First-principles data

## ordered In₀.₂₅Ga₀.₇₅N [#156]
DFT-PBEsol results
directional harmonic mean hole mass ⟨1/mh*⟩⁻¹: 0.383 m_0

## La₃ScO₆ [#146]
DFT-HSE06 results
calculated band gap: 5.53 eV

## Ru, (10-10) film, about 12 Å thick
DFT-r2SCAN results
mean density of states in a window of roughly ±0.2 eV centred on EF: 1.104 states/eV per atom

## ε-gallium(II) telluride, sheet, 3 layers
rev-vdW-DF2 results
ionization potential (IP): 4.99 eV
lab value: GaTe (C2/m): ionisation energy = 4.95 eV

## TiMnSi2 [Pmn21], (100) surface, 3.8 Å film
DFT-PBEsol results
surface energy σ: 2.07 J m-2

## Ge₄SiC₃ [#156], (112̄0)-oriented surface, 8.4 Å film
DFT-PBE results
WF: 4.50 eV

## LaRu2Si2 [I4/mmm], (100) surface, 4.2 Å film
DFT-PBE results
WF: 4.14 eV

## C54 TiGe2 [Fddd]
DFT (LDA) results
formation energy per atom: -0.53 eV atom⁻¹

## WMoGe2Si2 [Cm], (010) surface, 9.8 Å film
DFT-PBE results
calculated band gap: 0.00 eV

## low quartz (silicon dioxide), (101̄0)-oriented surface, 5.7 Å film
HSE06+D3(BJ) results
calculated minimum direct energy gap: 5.146 eV
lab value: bulk SiO2 (P42/mnm): optical gap = 8.75 eV (single crystal, 290 K, optical absorption threshold)

## iron monoboride [#63], (001)-oriented surface, 5.9 Å film
DFT-PBEsol results
WF: 5.11 eV
lab value: FeB (Pnma): work function = 3.6 eV

## CdHg2ZnS4 [Cm], (010) surface, 10.3 Å film
DFT-PBE results
calculated band gap: 1.09 eV

## B3BiAsSb [P3m1]
DFT-PBEsol results
a-axis length: 3.645 Å
c-axis lattice parameter: 8.933 Å
crystal density: 7.079 g/cm3
mean NN distance: 2.172 Å
smallest interatomic separation: 2.044 Å

## SnSi2Ge3 [P3m1], (11-20) surface, 6.1 Å film, hydrogen-capped
revPBE results
remark: doubtful: it includes the strain energy of another functional's geometry
surface energy referenced to the bulk and molecular H₂: 0.113 J m-2

## Nb₂WCrN₂ [#99], (110)-oriented surface, 6.5 Å film
optB88-vdW results
remark: doubtful: it includes the strain energy of another functional's geometry
surface energy σ: 2.57 J m-2

## hafnium disulphide, antimony substituting for sulfur in a sheet, 7.14% Sb
DFT-PBE results
WF: 5.63 eV

## MgInAlO₄ [#160], neutral oxygen interstitial, 28-atom cell, from the pure elements
DFT-r2SCAN results
remark: doubtful: it includes the strain energy of another functional's geometry
formation energy: 1.90 eV

## InGaAu2S6 [P1]
DFT-PBEsol results
average distance d_avg from Ga to the 5 nearest atoms: 2.397 Å

## InGaAlP₃ [#156], neutral phosphorus antisite on the aluminum site, 24-atom cell
DFT-PBEsol results
mean outward displacement of first-shell atoms from the defect site: -0.036 Å
largest host-atom relaxation distance: 0.196 Å

## NaLiNb2O6 [R3]
AM05 results
calculated band gap: 3.02 eV

## indium(III) antimonide, (100) film, about 12 Å thick, with N for the outermost Sb
DFT-PBEsol results
WF: 4.91 eV

## Mo₃SeS₂Te₃, sheet
rSCAN results
remark: doubtful
ionization potential (IP): 4.74 eV

## Ni₃FePd₅Co₃ [#157]
PET-OMat-S (machine-learned potential) results
V/N: 13.0 Å3/atom

## TiGeSi [#15], (001)-oriented surface, 10.9 Å film
MACE-MPA-0 (machine-learned potential) results
surface energy σ: 1.48 J m-2